DFT (PBE) gives LuGaSn [Imma] (at a pressure of 4.5 GPa) a volume of 21.6 Å³ per atom.
DFT (PBEsol) predicts that B20 CoSi [P213] ((001)-plane biaxial strain: +1%, cell clamped out of plane) has a mean distance to the nearest neighbour of 2.317 Å, a shortest distance from Si to its first shell of neighbours of 2.317 Å and a longest distance from Si to its first shell of neighbours of 2.750 Å.
DFT (PBE) predicts that ordered Hf0.25Zr0.75Se2 [Amm2] has a hole mass (harmonic mean over directions) of 0.257 m_e.
LAK gives ordered W0.75Mo0.25Si2 [P2/m] a density of states within about 0.4 eV of the Fermi level of 0.087 states/eV per atom.
DFT (LDA) gives 2H-SnS2 [P-3m1] a volume of 21.7 Å³ per atom.
RPBE gives TiAlB4 [Pmmm] (on the lattice of ZrAlB4) a density of states within about 0.2 eV of the Fermi level of 0.187 states/eV per atom.
DFT (r2SCAN) gives ordered In0.75Al0.25P [P-43m] (-1.2% (001) biaxial strain) a hole mass (harmonic mean over directions) of 0.265 m_e, an energy relative to the unstrained cell of 2.313 meV/atom and a mean in-plane stress, positive in tension of -1.284 GPa.
DFT (LDA) gives ZrNbIr2 [Amm2] a density of states within about 0.2 eV of the Fermi level of 0.667 states/eV per atom and a mean Fermi velocity of 3.790 10⁵ m/s.
DFT (PBE) predicts that Ba2LaRuO6 [C2/m] (at a pressure of 5 GPa) has a density of 6.565 g/cm³, a mean distance to the nearest neighbour of 2.153 Å and a shortest distance from Ru to another atom of 1.961 Å.
RPBE predicts that Pd3NiGe4 [Pm] has a density of states within about 0.2 eV of the Fermi level of 0.320 states/eV per atom.
DFT (r2SCAN) gives Zr2Ta5C7 [C2/m] (remark: doubtful: it includes the strain energy of another functional's geometry) a formation energy of -0.85 eV per atom.
DFT (PBEsol) gives ZrTi2GeO8 [P2] (remark: doubtful) a hole mass (harmonic mean over directions) of 3.836 m_e.
DFT (PBEsol) gives ordered Cd0.5Zn0.5Se0.5Te0.5 [P3m1] (+2.4% axial strain in the [11-20] direction) an energy relative to the unstrained cell of 1.930 meV/atom and a uniaxial stress, positive in tension of 0.996 GPa.
BLYP gives Sr2ZrSnO6 [P4mm] (remark: doubtful) an energy relative to the Amm2 structure of -0.26 meV/atom.
DFT (PBEsol) gives Ag3NbSe4 [Imm2] a formation energy of -0.23 eV per atom.
When AlN (2H, P63mc) is measured, the density is 3.26 g/cm³. DFT (PBEsol) predicts that AlN [P63/mmc] (NiAs-type input structure) has a density of 4.024 g/cm³, a mean distance to the nearest neighbour of 2.038 Å, a lattice constant a of 2.836 Å, a lattice constant c of 4.856 Å and a shortest distance from Al to another atom of 2.038 Å.
Experimentally, Sc2O3 (Ia-3) has a volume of 11.89 Å³/atom (296 K, diffraction). DFT (PBEsol) predicts that Sc2O3 [R-3c] has a volume of 11.6 Å³ per atom.
DFT (PBE) predicts that ordered In0.25Ga0.75As0.5Sb0.5 [P3m1] (+2.4% (0001) biaxial strain) has a lowest optical phonon at the zone centre (negative if imaginary) of 31.80 cm⁻¹.
revTPSS predicts that ordered Cd0.75Zn0.25S0.75Se0.25 [R3m] ((10-10)-plane biaxial strain: +2.4%, cell clamped out of plane) has a theoretical band gap of 1.11 eV.
When GaN (P63mc) is measured, the volume is 11.52 Å³/atom (diffraction). DFT (PBE) predicts that zinc-blende GaN [F-43m] has a volume of 11.8 Å³ per atom.
DFT (PBEsol) gives Ba2TaSnO6 [P4/mmm] (+2.4% (100) biaxial strain) a theoretical band gap of 0.00 eV.
MACE-MPA-0 (machine-learned potential) gives Li2CoSe2 [P-4m2] (remark: not the ground state) an elastic constant C44 of 8.31 GPa, a Poisson's ratio (Hill average) of 0.310, a longitudinal speed of sound in a polycrystal of 3.411 km/s, a transverse speed of sound in a polycrystal of 1.790 km/s and an elastic Debye temperature of 219.0 K.
DFT (r2SCAN) gives GeSnO4 [P-6m2] a formation energy of -1.47 eV per atom.
DFT (r2SCAN) gives Al2NP [P3m1] (+2% (0001) biaxial strain) a volume of 15.4 Å³ per atom.
DFT (PBEsol) gives ferroelectric orthorhombic HfO2 (+2.4% axial strain in the [100] direction) an energy relative to the unstrained cell of 6.019 meV/atom and a uniaxial stress, positive in tension of 7.123 GPa.
LAK gives cubic PdS2 a density of states within about 0.4 eV of the Fermi level of 0.566 states/eV per atom.
When CrN (Fm-3m) is measured, the Young's modulus is 400 GPa (298 K). When CrN (Fm-3m) is measured, the C11 is 540 GPa (film, X-ray diffraction strain analysis of a polycrystalline coating) and the Poisson's ratio is 0.22 (film). PET-OMat-S (machine-learned potential) gives cubic CrN (remark: not the ground state) a shear modulus (Hill average) of 136.0 GPa, a Young's modulus (Hill average) of 332.8 GPa, an elastic constant C11 of 452.7 GPa, an elastic constant C12 of 74.20 GPa, an elastic constant C44 of 108.8 GPa and a Poisson's ratio (Hill average) of 0.223.
In the lab, unstrained SiC (2H, P63mc) shows a band gap of 3.2 eV. PBE0@PBE predicts that 2H-SiC [P63mc] (+1.2% (10-10) biaxial strain) has a theoretical band gap of 3.73 eV.
revPBE predicts that Re3V3Pt2 [P-6m2] has a theoretical band gap of 0.00 eV.
DFT (PBE) gives ZrVMnOs [F-43m] a theoretical band gap of 0.00 eV.
DFT (PBEsol) predicts that Li2I3 [R-3c] (at a pressure of 2 GPa) has a volume of 26.5 Å³ per atom.
DFT (PBEsol) predicts that SnSi5 [Imm2] (using the GeSi5 cell parameters) has a mean distance to the nearest neighbour of 2.325 Å and a mean distance from the Sn site to its 4 nearest neighbours of 2.509 Å.